Task: estimate the PET-MAD-S 1.6 (machine-learned potential) result for RbMgCuTe2 (I-4m2).
Answer: volume 29.8 Å³/atom

Task: estimate the DFT-PBEsol result for ordered Ba<sub>0.5</sub>Ca<sub>0.5</sub>Te (P4/mmm).
Answer: C33 85.22 GPa, C44 12.98 GPa, Poisson's ratio (Voigt–Reuss–Hill average) 0.261, isotropic aggregate V<sub>P</sub> 3.586 km s⁻¹, polycrystalline shear wave velocity 2.038 km s⁻¹ and elastic-constant Debye temperature T<sub>D</sub> 202.2 K

Task: estimate the hybrid DFT (HSE06) result for Mo<sub>2</sub>RhCu<sub>5</sub> (Amm2) (same cell size and shape as Mo<sub>2</sub>RhCo<sub>5</sub>).
Answer: density of states within about 0.2 eV of the Fermi energy 0.450 states/eV per atom

Q: What does DFT (LDA) give for SnBrI (Pnma) ((001) in-plane biaxial strain of +1.5%)?
A: The conduction-band effective mass is 0.40 m₀.

Task: estimate the DFT (r2SCAN) result for ordered Hf<sub>1.5</sub>Zr<sub>0.5</sub>CS (P-6m2) (15% unlike-species pairs, P-6m2 ordering).
Answer: density of states within about 0.4 eV of the Fermi energy 0.200 states/eV per atom and ΔE vs. P3m1 order 1.187 meV/atom

Q: What does hybrid DFT (HSE06) give for ordered Mg<sub>0.25</sub>Hg<sub>0.75</sub>S<sub>0.5</sub>Se<sub>0.5</sub> (R3m)?
A: The theoretical bandgap is 0.52 eV.

Task: estimate the MS-PBEl result for CsKAs<sub>3</sub> (Fmmm) (remark: doubtful).
Answer: conduction-band effective mass 0.55 m₀

Q: What does vdW-DF3-opt2 give for SrYF5 (P4/mmm)?
A: The theoretical bandgap is 6.39 eV.

Q: What does DFT-PBEsol give for Cd<sub>2</sub>SnS<sub>3</sub> (C2/c)?
A: The volume is 21.0 Å³/atom.

Task: estimate the DFT-PBEsol result for Sr4SiGe3 (Cm).
Answer: volume 27.6 Å³/atom

Task: estimate the MACE-MPA-0 (machine-learned potential) result for calcium zirconate (CaZrO<sub>3</sub>) (R-3c) (remark: without LO-TO splitting).
Answer: ω<sub>max</sub>(Γ) 741 cm⁻¹

Q: What does DFT-PBEsol give for SbCuTe<sub>2</sub> (P2<sub>1</sub>/m)?
A: The formation enthalpy is -0.04 eV/atom.

Task: estimate the MS2 result for Ta3MoC4 (Pm-3m).
Answer: formation enthalpy -0.38 eV/atom

Q: What does Stillinger-Weber (force field) give for ordered Cd<sub>0.25</sub>Zn<sub>0.75</sub>Se (P-4m2)?
A: The modulus of rigidity (Hill average) is 28.75 GPa, the Hill Young's modulus E<sub>H</sub> is 74.66 GPa, the C11 is 111.1 GPa, the C12 is 34.98 GPa, the C13 is 43.67 GPa and the C33 is 89.49 GPa.

Q: What does hybrid DFT (HSE06) give for chalcopyrite silver aluminum telluride ((100) in-plane biaxial strain of +3%)?
A: The theoretical bandgap is 1.95 eV.
Experimentally, unstrained AgAlTe2 (I-42d) has a band gap of 2.35 eV.

Q: What does DFT (r2SCAN) give for CoAg<sub>4</sub>Cu<sub>3</sub> (P3m1) ((10-10) in-plane biaxial strain of +0.75%)?
A: The density of states within about 0.2 eV of the Fermi energy is 0.380 states/eV per atom, the spin polarization P close to the Fermi level is -27.66 %, the largest local magnetic moment (spin contribution) is 2.067 μ_B, the E(ε) − E(0) is 0.509 meV/atom and the ⟨σ<sub>∥</sub>⟩ (tension positive) is 1.062 GPa.

Q: What does hybrid DFT (HSE06) give for Ba2Ge2AsP3 (C2) (+1.6% uniaxial strain along [001])?
A: The volume is 26.6 Å³/atom.

Task: estimate the DFT-PBEsol result for orthorhombic IrNiPd4 (Amm2, #38) (-0.75% (001) biaxial strain).
Answer: density of states within about 0.2 eV of the Fermi energy 1.879 states/eV per atom, spin polarization P close to the Fermi level -35.02 %, largest local magnetic moment (spin contribution) 0.879 μ_B, E(ε) − E(0) 1.786 meV/atom and ⟨σ<sub>∥</sub>⟩ (tension positive) -2.645 GPa

Task: estimate the DFT-PBEsol result for ordered PbSe<sub>0.75</sub>Te<sub>0.25</sub> (Cmmm).
Answer: ΔE vs. Imm2 order -8.753 meV/atom

Task: estimate the optB88-vdW+SOC result for Ru<sub>2</sub>PtPdNi<sub>4</sub> (Pmm2) (same cell size and shape as Fe<sub>2</sub>PtPdNi<sub>4</sub>).
Answer: density of states within about 0.2 eV of the Fermi energy 1.633 states/eV per atom

Task: estimate the DFT-PBEsol result for ordered Mg<sub>0.2</sub>Cd<sub>0.8</sub>Se (I-4) (remark: doubtful).
Answer: static relative permittivity 10.2

Q: What does DFT-PBEsol give for Ti<sub>6</sub>C<sub>3</sub>N<sub>2</sub> (C2/m) (-3% biaxial strain parallel to (010), zero out-of-plane strain)?
A: The density of states within about 0.4 eV of the Fermi energy is 0.332 states/eV per atom, the E(ε) − E(0) is 36.97 meV/atom and the ⟨σ<sub>∥</sub>⟩ (tension positive) is -19.82 GPa.

Q: What does r2SCAN+D4 give for Ba2GaO4 (I4/mmm)?
A: The formation enthalpy is -2.41 eV/atom.

Task: estimate the DFT (LDA) result for Zr<sub>4</sub>Ru (R-3m).
Answer: reflectance at 589 nm 58.85 %, 589 nm refractive index 3.646, k at 589 nm 3.723, 193 nm refractive index 0.887 and k at 193 nm 2.315

Task: estimate the DFT (r2SCAN) result for Hf<sub>2</sub>IrSi<sub>2</sub> (P4/mbm).
Answer: formation enthalpy -1.05 eV/atom

Task: estimate the CHGNet 0.3.0 (machine-learned potential) result for Ag<sub>2</sub>YGaGeO<sub>6</sub> (C2) (under 3 GPa).
Answer: volume 14.2 Å³/atom

Task: estimate the DFT-PBEsol result for Sc<sub>5</sub>MnPd<sub>4</sub> (P4/mmm) (AFM, alternating (001) planes).
Answer: a 3.216 angstrom, c-axis lattice parameter 16.44 angstrom, crystal density 6.890 g/cm³ and mean nearest-neighbour distance 2.786 angstrom

Task: estimate the DFT (LDA) result for Ca2Mo2NO5 (P4/mmm) (remark: doubtful: it includes the strain energy of another functional's geometry).
Answer: formation enthalpy -2.54 eV/atom

Q: What does DFT-PBEsol give for AgCu<sub>2</sub>Sn<sub>5</sub> (Cm)?
A: The volume is 21.4 Å³/atom.

Task: estimate the hybrid DFT (HSE06) result for Cd<sub>3</sub>SnTe<sub>3</sub>S (Cm).
Answer: theoretical bandgap 1.12 eV

Task: estimate the LAK result for NaBaHgBi (F-43m).
Answer: volume 36.2 Å³/atom

Task: estimate the MACE-MPA-0 (machine-learned potential) result for Mg<sub>5</sub>Pd<sub>3</sub> (Cmmm).
Answer: volume 17.4 Å³/atom